DFT results

Formula; Symmetry; System; Method; Result; observed
ScHfN; P3m1; -; PBEsol; lowest q = 0 optical phonon frequency ν_opt (minus sign if imaginary) 175.2 cm⁻¹; -
In2S3; R-3c; -; HSE06; "lattice constant a 6.587 Å; lattice constant c 17.67 Å; density 4.890 g/cm³; average nearest-neighbor distance 2.561 Å; smallest first-neighbour distance of sulfur 2.561 Å; longest S–neighbour distance in the first coordination sphere 2.706 Å"; "a = 6.561, c = 17.57 Å (diffraction); In2S3 (β, I41/amd): density 4.613 g/cm³ (single crystal)"
GeSi3C3Sn; Amm2; -; HSE06; density of states N(E) averaged over approximately EF ± 0.2 eV 0.057 states/eV per atom; -
AsTe2; C2/m; +4.5% shear strain between [001] and [010]; PBEsol; lowest q = 0 optical phonon frequency ν_opt (minus sign if imaginary) 43.55 cm⁻¹; -